HoPt2 [Fd-3m]; rVV10; average volume per atom: 19.4 Å^3/atom; vs expt.: volume = 18.19 Å³/atom (diffraction)
Tl3AsSe3 [R3m, no. 160], on the r2SCAN+rVV10 structure; G0W0@r2SCAN; calculated bandgap: 1.41 eV; vs expt.: band gap = 1.3 eV
c-Zr3N4 [I-43d], on the r2SCAN structure; r2SCANh; calculated direct gap Eg^dir: 1.59 eV; vs expt.: band gap = 1.6 eV (cubic Th3P4 type, direct; spectroscopy combined with theory, soft X-ray spectroscopy)
skutterudite LaOs4Sb12; r2SCAN0; net spin moment: 0.00 Bohr magnetons per atom
KTiO(AsO4) [Pna21]; BLYP; unit-cell parameter a: 13.461 Å; b-axis lattice constant: 6.730 Å; lattice parameter c: 11.026 Å; vs expt.: a = 13.13, b = 6.581, c = 10.781 Å (diffraction, on the paper's own axes)
galena (PbS) [Fm-3m]; r2SCAN; TO phonon frequency at Γ: 41.4 cm⁻¹; vs expt.: zone-centre TO phonon = 67 cm⁻¹ (NaCl type, 77 K)
Magnéli phase V4O7; revTPSS; unit-cell parameter a: 5.526 Å; b-axis lattice constant: 6.783 Å; lattice parameter c: 7.019 Å; lattice angle α: 64.29 degrees; ∠(a, c): 70.29 degrees; γ: 75.03 degrees; vs expt.: a = 5.504 Å (four-circle X-ray diffraction, on the paper's own axes)
columbite-(Mn) (MnNb2O6); B3LYP; average volume per atom: 12.1 Å^3/atom; vs expt.: volume = 11.73 Å³/atom (diffraction)
LaNi12B6 [Cmc21]; AM05; heat of formation: -0.45 eV per atom
MgCu2-type ZrFe2; r2SCAN+rVV10; average volume per atom: 14.8 Å^3/atom; vs expt.: volume = 14.83 Å³/atom (diffraction)
YNiAl2 [Cmcm, no. 63]; BEEF-vdW; heat of formation: -0.65 eV per atom
Pb2O3 [P21/c], on the r2SCAN structure; LC-ωPBE; calculated bandgap: 6.57 eV